Computed values

| Crystal | Space group | System | Method | Result | experiment |
|---|---|---|---|---|---|
| Ca₂O₈Ti₃(0001) surface | R3̄m, rhombohedral | - | DFT-r2SCAN | surface formation energy 1.03 J/m2 | - |
| Ge₃InTe | R3̄m, rhombohedral | - | r2SCAN+rVV10 | magnetic moment per atom 0.00 μB per atom | - |
| Li₂O₂Ti | P3m1, trigonal | - | TASK | calculated band gap 0.00 eV | - |
| AlLaN₂ | Pbca, orthorhombic | - | DFT-HSE06 | calculated lowest direct bandgap 3.17 eV; calculated band gap including spin-orbit coupling 3.05 eV; density 5.69 g cm⁻³; ΔE vs. competing phases 192 meV/atom | - |
| CaCoO3 | Pnma | - | DFT-r2SCAN | atomic volume 10.0 Å³ per atom | - |
| CsNdS₂ | P6₃/mmc, hexagonal | - | r2SCAN+rVV10 | lattice thermal conductivity along the a axis at 300 K from the Boltzmann transport equation with r2SCAN 4.05 W/(m K); b-axis lattice thermal conductivity at 300 K from the Boltzmann transport equation with r2SCAN 4.05 W/(m K); phonon thermal conductivity along the c axis at 300 K from r2SCAN Boltzmann transport calculations 2.26 W/(m K); phonon MFP at 50% of cumulative κL at 300 K from the Boltzmann transport equation with r2SCAN 22.7 nm; average lattice thermal conductivity κL at 300 K without isotope scattering (Boltzmann transport equation, r2SCAN) 3.49 W/(m K); Γ_4ph/Γ_total of heat-carrying phonons at 300 K (r2SCAN, BTE) 9.0 % | - |
| Ga₃In₂NO₆ | R3m, rhombohedral | temperature: 300 | DFT-r2SCAN | maximum directional lattice thermal conductivity at 300 K from the Boltzmann transport equation with r2SCAN 23.95 W/(m K); average lattice thermal conductivity κL at 300 K without isotope scattering (Boltzmann transport equation, r2SCAN) 20.97 W/(m K); Γ_4ph/Γ_total of heat-carrying phonons at 300 K (r2SCAN, BTE) 3.6 %; phonon MFP at 50% of cumulative κL at 300 K from the Boltzmann transport equation with r2SCAN 109.6 nm; lattice thermal conductivity along the a axis at 300 K from the Boltzmann transport equation with r2SCAN 23.95 W/(m K); b-axis lattice thermal conductivity at 300 K from the Boltzmann transport equation with r2SCAN 23.95 W/(m K) | - |
| AsSbSc₂ | R3̄m, rhombohedral | - | r2SCAN+rVV10 | density 5.26 g cm⁻³; ΔE vs. competing phases 18 meV/atom; cohesive energy 4.92 eV atom⁻¹; density of states at the Fermi level 0.15 per eV per atom | - |
| CNTi₃(010) surface | C2/m, monoclinic | - | DFT-r2SCAN | surface formation energy 2.61 J/m2 | - |
| BClSe | P6₃mc, hexagonal | - | r2SCAN+rVV10 | formation energy -0.62 eV atom⁻¹ | - |
| As₆Cd₂Zn | F222, orthorhombic | temperature: 300 | r2SCAN+rVV10 | phonon thermal conductivity along the c axis at 300 K from r2SCAN Boltzmann transport calculations 3.13 W/(m K) | - |
| PdTe₂ | R3̄m, rhombohedral | - | optB86b-vdW | barrier height for layer gliding 13.26 meV Å⁻²; barrier height for layer gliding (at the higher-barrier gap where there are two) 13.26 meV Å⁻² | - |
| In₃Na₂ScTe₆ | P3̄m1, trigonal | - | r2SCAN+rVV10 | magnetic moment per atom 0.00 μB per atom | - |
| SnTa₈Ti | R3m, rhombohedral | - | DFT-r2SCAN | magnetic moment per atom 0.05 μB per atom | - |
| N₂NbTc₂ | R3̄m, rhombohedral | - | vdW-DF-cx | atomic volume 10.9 Å³ per atom | - |
| AlHf3S6 | C2/m | - | r2SCAN+rVV10 | formation energy -1.56 eV atom⁻¹ | - |
| SrSnSe2 | R-3m | - | DFT-HSE06 | calculated band gap 1.61 eV | - |
| 24R-CSi | R3m, rhombohedral | - | TASK | calculated direct–fundamental bandgap difference (TASK) 1.21 eV | - |
| LiMoN₂(101̄1) surface | P6₃/mmc, hexagonal | - | DFT-r2SCAN | E_vac − EF 5.15 eV | - |
| N₃OSc₃Zr | Pm3̄m, cubic | - | DFT-PBEsol | atomic volume 11.2 Å³ per atom | - |
| Mn₃Ni₅Sn₄ | P3̄m1, trigonal | - | DFT-r2SCAN | magnetic moment per atom 0.00 μB per atom | - |
| GeNa₂O₄Zn | Pmn2₁, orthorhombic | - | DFT-HSE06 | formation energy -1.75 eV atom⁻¹ | - |
| BeI₄Rb₂ | P2₁/m, monoclinic | - | the Bethe-Salpeter equation (on r2SCAN's bands) | lowest singlet exciton binding energy from the Bethe–Salpeter equation 0.695 eV; splitting between the lowest singlet and the lowest bright exciton 58 meV; energy of the first non-dark singlet exciton relative to the lowest singlet 0.000 meV; total oscillator strength f_tot of the first bright exciton 0.57 per nm³; oscillator strength of the first bright exciton along its strongest polarization direction 1.7 per nm³ | - |
| anatase-type O₂Zr | - | - | DFT-HSE06 | calculated lowest direct bandgap 5.78 eV | O2Zr (monoclinic, P21/c): smallest direct gap 5.3 eV (electron energy loss spectroscopy) |
| InS9 | R-3 | - | DFT-r2SCAN | reflectance at a wavelength of 58.4 nm from time-dependent density functional theory 9.7 %; reflectance at a wavelength of 30.4 nm from time-dependent density functional theory 0.19 %; TDDFT absorption depth at 58.4 nm 14.9 nm; TDDFT absorption depth at 30.4 nm 113.2 nm; absorption length ratio L_abs(30.4 nm)/L_abs(58.4 nm) 7.6 | - |
| AsPZn₂ | P2₁2₁2₁, orthorhombic | - | HSE06 with spin-orbit coupling | minimum direct gap minus fundamental gap from HSE06 with spin-orbit coupling 0.45 eV; HSE06 energy gap without minus with spin-orbit interaction 0.04 eV | - |
| O₃Ti₂ | Pca2₁, orthorhombic | - | r2SCAN+U | atomic volume 10.6 Å³ per atom | O3Ti2 (R-3c): volume 10.44 Å³/atom (diffraction) |
| HfZrRu2Te2 | P-4m2 | (100) surface | DFT-r2SCAN | surface formation energy 1.42 J/m2 | - |
| IrPRh(331) surface | F4̄3m, cubic | - | DFT-r2SCAN | surface formation energy 2.04 J/m2 | - |
| α-HgS(101̄0) surface | P3₁21, trigonal | - | DFT-r2SCAN | IP 6.10 eV | HgS (phase not stated): ionisation energy 5.9 eV (photoelectric threshold) |
| As₆Cd₅Si₂ | P2₁2₁2₁, orthorhombic | - | DFT-HSE06 | calculated lowest direct bandgap 0.62 eV | - |
| F₂NSc₂ | P3̄m1, trigonal | - | DFT-r2SCAN | energy width ΔE of the transparent range above the lowest plasmon resonance 0.12 eV; energy width of the hyperbolic regime 1.79 eV; C* 32; L* colour parameter 60; red–green coordinate a* 31; yellowness (b*) 6 | - |